DFT results

Calculations on Cd2SSe [Pmmn] with MACE-MPA-0 (machine-learned potential) yield a formation enthalpy of -0.50 eV atom⁻¹.
Calculations on Cs2TeO3 [P321] with r2SCAN meta-GGA yield a mean atomic volume of 26.6 Å³ per atom.
Calculations on monoclinic N₆Zn [C2] (at 4 GPa) with DFT (PBEsol) yield a mean atomic volume of 11.9 Å³ per atom.
With r²SCAN+rVV10, we obtain for rhombohedral ordered Ge₁.₅Sn₀.₅C₃ [R3m] a density of 5.834 g/cm^3, a mean nearest-neighbor separation of 1.802 Å, an a of 2.916 Å, a unit-cell parameter c of 47.37 Å and an average Sn-site bond length (first coordination sphere) of 2.319 Å.
Calculations on orthorhombic ordered W₁.₅Mo₀.₅Si [Fmm2] (+2% uniaxial strain along [100]) with CHGNet 0.3.0 (machine-learned potential) yield an energy relative to the unstrained structure of 1.942 meV atom⁻¹ and a stress along the uniaxial loading direction (positive for tension) of 2.128 GPa.
With r²SCAN-L, we obtain for orthorhombic NbReSe₈Ta₂ [Pmm2] (remark: doubtful: it includes the strain energy of another functional's geometry) a formation enthalpy of -0.80 eV atom⁻¹.
With N12, we obtain for rhombohedral CsLaSTe [R3m] (-2.4% biaxial strain in the (0001) plane) an energy relative to the unstrained structure of 9.011 meV atom⁻¹ and an avg. in-plane stress (+ = tension) of -1.547 GPa.
With DFT (PBEsol), we obtain for trigonal Ag₂CaSn₂Y [P-3m1] a formation enthalpy of -0.59 eV atom⁻¹.
With GW (G0W0 from HSE06), we obtain for InGaN2 [R-3m] a calculated bandgap energy of 1.64 eV. Experiment gives In0.5Ga0.5N (alloy, wurtzite, P63mc) a band gap of 1.75 eV (film, 295 K, optical absorption).
With rev-vdW-DF2, we obtain for Ti2S2TeSe [Pmc21] a formation enthalpy of -1.20 eV atom⁻¹.
With evGW0@r²SCAN, we obtain for tetragonal F₄GeIn₂ [I4/mmm] a calculated minimum direct band gap of 3.111 eV and a median of the optical transition energies of 5.234 eV.
Calculations on Sn4C5 [C2/m] (on the lattice of Sn4N5) with HSE06 hybrid DFT yield an electronic density of states near the Fermi level (within about 0.2 eV) of 0.461 states/eV per atom.
With rev-vdW-DF2, we obtain for monoclinic PtS₃SeTi [Pm] a minimum optical phonon frequency ω_min at the Γ point (imaginary modes negative) of 110.3 1/cm.
With r²SCAN+rVV10, we obtain for TiVMn2S8 [P-1] (P-1 order with 67% unlike pairs) an electronic density of states near the Fermi level (within about 0.4 eV) of 0.272 states/eV per atom, a spin polarization near the Fermi level of 71.91 % and a maximum local spin moment of 3.141 Bohr magnetons.
With DFT (PBEsol), we obtain for monoclinic CdPb₂Se₄Zn [Pm] a formation enthalpy of -0.45 eV atom⁻¹.
With vdW-DF-C09, we obtain for rhombohedral Ag₂Cu₅ [R-3m] (remark: doubtful: it includes the strain energy of another functional's geometry) a formation enthalpy of 0.11 eV atom⁻¹.
With r2SCAN meta-GGA, we obtain for inverse perovskite InNTi₃ a formation enthalpy of -0.98 eV atom⁻¹.
Calculations on NbFe4Rh [F-43m] (spins tetrahedral) with WC yield an electronic density of states near the Fermi level (within about 0.2 eV) of 1.490 states/eV per atom, a maximum local spin moment of 1.538 Bohr magnetons and an energy relative to the FM-initialized state of 149.9 meV per Fe atom.
With HSE06+D3, we obtain for hexagonal ordered InTe₀.₅Se₀.₅ [P6₃mc] a calculated bandgap energy of 0.94 eV.
Calculations on tetragonal In₂O₆W [I-42m] with r2SCAN meta-GGA yield a hole effective mass (harmonic mean over directions) of 1.539 m_0, an arithmetic mean of the Voigt and Reuss shear moduli of 50.04 GPa, an aggregate Young's modulus Y (VRH) of 135.4 GPa, an elastic modulus C11 of 190.7 GPa and an elastic modulus C12 of 148.5 GPa.
With DFT (PBEsol), we obtain for MnCoAl4O8 [F-43m] (remark: not the ground state) a formation enthalpy of -2.49 eV atom⁻¹.
Calculations on hexagonal CaCu₃Si₂ [P6/mmm] with SevenNet-0 (machine-learned potential) yield a formation enthalpy of -0.28 eV atom⁻¹.
With DFT (PBEsol), we obtain for La3BiSe2 [P-3m1] (at 1.5 GPa) a mean atomic volume of 29.2 Å³ per atom.
With HISS, we obtain for NbV4Ir [F-43m] an electronic density of states near the Fermi level (within about 0.2 eV) of 0.843 states/eV per atom.
Calculations on RbYIn2Br6 [R3] with DFT (PBEsol) yield a mean atomic volume of 38.1 Å³ per atom.
Calculations on tetragonal Ca₂GaNaO₄ [I-42m] with optB88-vdW yield a mean atomic volume of 14.8 Å³ per atom.
With MACE-MPA-0 (machine-learned potential), we obtain for ZnSc2SnO6 [R3] an elastic modulus C44 of 52.99 GPa, a Hill-averaged Poisson ratio of 0.316, an aggregate compressional wave velocity VP of 6.598 km s⁻¹, a vt (polycrystal) of 3.420 km s⁻¹ and a ΘD (elastic) of 497.6 K.
Calculations on cubic CdLi₂Tl [F-43m] with DFT (PBEsol) (remark: without LO-TO splitting) yield an ω_max(Γ) of 302 1/cm.
Calculations on trigonal Hf₂O₉PbSr₃ [P-3m1] with MACE-MPA-0 (machine-learned potential) yield a mean atomic volume of 14.6 Å³ per atom.
With HSE06+D3, we obtain for triclinic CH₃N₃O₂Se [P-1] an a of 5.810 Å, a b lattice parameter of 6.058 Å, a unit-cell parameter c of 7.850 Å, a density of 2.308 g/cm^3, a mean nearest-neighbor separation of 1.267 Å and a minimum first-shell coordination distance d_min of C of 1.087 Å.
With DFT (PBEsol), we obtain for trigonal BrCaO₆Rh [P312] a minimum optical phonon frequency ω_min at the Γ point (imaginary modes negative) of 170.6 1/cm.
With HSE06 hybrid DFT, we obtain for hexagonal yttrium sesquioxide [P-3m1] (-2% uniaxial strain along [11-20]) an a of 3.673 Å, a unit-cell parameter c of 5.858 Å, a density of 5.585 g/cm^3, a mean nearest-neighbor separation of 2.252 Å, a minimum first-shell coordination distance d_min of O of 2.187 Å and a longest O–X distance (X = first-shell neighbor) of 2.662 Å. In the lab, unstrained Y2O3 (Ia-3) shows a density of 5.01 g/cm³ (theoretical density).